ferroelectric LiNbO3 [R3c], -1.2% uniaxial strain along [0001] by GGA-PBEsol (remark: without LO-TO splitting) -> top optical phonon 879 cm-1; vs measured: unstrained LiNbO3 (R-3): highest zone-centre phonon = 738 cm⁻¹ (powder, Raman scattering)
orthorhombic ordered HgSe0.75S0.25 [#38], 3 GPa by Stillinger-Weber (force field) (remark: without LO-TO splitting) -> top optical phonon 360 cm-1